DFT results

HSE predicts that the (100) surface of LaRuNiGa2 (P4/nmm) (8.7 Å film) has a theoretical bandgap of 0.00 eV.
TM gives tetragonal SeV2 (P4/nmm) a theoretical bandgap of 0.00 eV.
GGA-PBEsol predicts that the (110) surface of tetragonal BrILi2 (I-42d) (8.6 Å thick film) has a theoretical bandgap of 4.57 eV.
HSE06+D3 predicts that TiSn2S2Se4 (C2/m) has a theoretical bandgap of 0.62 eV.
PBEsol+D3 predicts that monoclinic B7N4P3 (Cm) has a theoretical bandgap of 0.56 eV.
HSE gives a (101)-oriented film of Ga3Zr5 (ca. 7 Å thick, outermost gallium exchanged for indium) a theoretical bandgap of 0.00 eV.
r²SCAN predicts that the (100) surface of orthorhombic AsGa3NP (Imm2) (5.5 Å thick film) has a theoretical bandgap of 0.24 eV.
r²SCAN predicts that orthorhombic As2GeNi5 (Immm) has a theoretical bandgap of 0.00 eV.
HSE gives a (10-10) film of Hf2Si (about 12 Å thick, with Ta for the outermost Hf) a theoretical bandgap of 0.00 eV.
HSE12s predicts that orthorhombic CNZr3 (Imm2) has a theoretical bandgap of 0.00 eV.
HSE12s gives the (0001) surface of rhombohedral Ge4Ti6Zr (R-3m) (14.0 Å thick film) a theoretical bandgap of 0.00 eV.
PBEsol+DMFT gives Cu2Sb-type MnAlGe (P4/nmm) a theoretical bandgap of 0.00 eV. In experiments on it, the band gap is 0 eV (metallic, no gap).